Crystal	Symmetry	Case	Theory	Remark	Result	expt.
tetragonal FeGe$_{2}$	I4/mcm, No. 140	-	DFT-PBEsol	doubtful: the average over energy may be far from the value at the Fermi level itself, and can even change the other way	density of states within about 0.2 eV of the Fermi level 0.489 states/eV per atom	-
InGa3BBi5	R3m	-	vdW-DF-cx	-	density of states within about 0.2 eV of the Fermi level 0.151 states/eV per atom	-
Ti6NiAl	Pm-3	+1% biaxial strain in the (001) plane, other dimensions held	hybrid DFT (HSE06)	-	density of states within about 0.2 eV of the Fermi level 0.760 states/eV per atom; energy relative to the unstrained cell 2.821 meV/atom; mean in-plane stress, positive in tension 2.832 GPa	-
tetragonal YScSb	I4/mmm, No. 139	-	hybrid DFT (HSE06)	-	density of states within about 0.2 eV of the Fermi level 0.800 states/eV per atom	-
cubic CrCl$_{3}$	Pm$\bar{3}$m, No. 221	lattice parameters set to MoCl$_{3}$ values	WC	-	density of states within about 0.2 eV of the Fermi level 1.223 states/eV per atom; mean Fermi velocity 1.436 10⁵ m/s; spin polarisation near the Fermi level 98.87 %; largest spin moment on one atom 2.717 μB	unstrained CrCl3 (R-3): ordered moment 2.86 μB (single crystal, for Cr, 5.5 K, single-crystal neutron diffraction)
PdAuSn6	R-3	-	hybrid DFT (HSE06)	-	density of states within about 0.2 eV of the Fermi level 0.314 states/eV per atom	-
orthorhombic CePtGa$_{2}$	Cmcm, No. 63	-	DFT-PBEsol	doubtful: the average over energy may be far from the value at the Fermi level itself, and can even change the other way	density of states within about 0.2 eV of the Fermi level 1.556 states/eV per atom	-
hexagonal Zr$_{3}$Ir$_{2}$PdAl$_{3}$	P$\bar{6}$2m, No. 189	lattice parameters set to Zr$_{3}$Co$_{2}$PdAl$_{3}$ values	DFT (LDA)	-	density of states within about 0.2 eV of the Fermi level 0.404 states/eV per atom	-
monoclinic V$_{3}$Co$_{7}$	C2/m, No. 12	+1% equibiaxial strain in (100), other strain components zero	DFT-PBEsol	-	density of states within about 0.2 eV of the Fermi level 0.995 states/eV per atom; energy relative to the unstrained cell 4.035 meV/atom; mean in-plane stress, positive in tension 5.977 GPa	-
orthorhombic Zr$_{5}$C$_{4}$O	Immm, No. 71	-	DFT (LDA)	-	density of states within about 0.2 eV of the Fermi level 0.213 states/eV per atom	-
rhombohedral Ru$_{6}$Al	R$\bar{3}$, No. 148	lattice parameters set to Cu$_{6}$Al values	DFT (r2SCAN)	-	density of states within about 0.2 eV of the Fermi level 0.956 states/eV per atom	-
orthorhombic Al$_{4}$NAs$_{3}$	Amm2, No. 38	under 4 GPa pressure	DFT (r2SCAN)	-	density of states within about 0.2 eV of the Fermi level 0.079 states/eV per atom	-
HgGeH6	Fm-3m	-	DFT (LDA)	-	density of states within about 0.2 eV of the Fermi level 0.124 states/eV per atom	-
hexagonal Ti$_{5}$Ta	P$\bar{6}$2m, No. 189	uniaxial strain ε = +1.2% along [0001]	PBEsol+SOC	-	density of states within about 0.2 eV of the Fermi level 1.486 states/eV per atom; energy relative to the unstrained cell 1.120 meV/atom; uniaxial stress, positive in tension 1.807 GPa	-
Ni3Au	P63/mmc	on the lattice of Ni3In	LDA (VWN)	-	density of states within about 0.2 eV of the Fermi level 1.964 states/eV per atom; spin polarisation near the Fermi level -77.16 %; largest spin moment on one atom 0.538 μB	-
cubic Cr$_{6}$GaGe	Pm$\bar{3}$, No. 200	+2.4% biaxial strain parallel to (001)	DFT (LDA)	-	density of states within about 0.2 eV of the Fermi level 0.795 states/eV per atom	-
rhombohedral Pt$_{5}$Pd$_{3}$	R$\bar{3}$m, No. 166	-	hybrid DFT (HSE06)	-	density of states within about 0.2 eV of the Fermi level 0.890 states/eV per atom	-
orthorhombic V$_{6}$ReMn	Cmmm, No. 65	-	DFT (r2SCAN)	-	density of states within about 0.2 eV of the Fermi level 0.795 states/eV per atom	-
tetragonal Ta$_{2}$NbGe$_{2}$	P4/mbm, No. 127	-	DFT (r2SCAN)	-	density of states within about 0.2 eV of the Fermi level 0.577 states/eV per atom	-
orthorhombic In$_{5}$P$_{2}$Sb$_{3}$	Immm, No. 71	-	mBEEF	-	density of states within about 0.2 eV of the Fermi level 0.523 states/eV per atom	-
RhCuAl4	C2/m	-	hybrid DFT (HSE06)	-	density of states within about 0.2 eV of the Fermi level 0.221 states/eV per atom	-
tetragonal MnGaGe	P4/nmm, No. 129	+2.4% biaxial strain parallel to (001)	WC	-	density of states within about 0.2 eV of the Fermi level 0.716 states/eV per atom; spin polarisation near the Fermi level -60.42 %; largest spin moment on one atom 1.668 μB; magnetocrystalline anisotropy (positive for an easy axis) 0.080 meV/atom; magnetocrystalline anisotropy per volume (positive for an easy axis) 0.847 MJ/m³; orbital moment of the most magnetic element 0.033 μB	unstrained MnGaGe (Cu2Sb type, P4/nmm): ordered moment 1.66 μB (for Mn, M(I) site)
orthorhombic Fe$_{5}$Pt$_{4}$Co	Pmmm, No. 47	-	DFT (r2SCAN)	-	density of states within about 0.2 eV of the Fermi level 0.723 states/eV per atom; spin polarisation near the Fermi level -58.83 %; largest spin moment on one atom 3.187 μB	-
tetragonal Mo$_{2}$Au	I4/mmm, No. 139	-	LAK	-	density of states within about 0.2 eV of the Fermi level 0.645 states/eV per atom; mean Fermi velocity 5.802 10⁵ m/s	-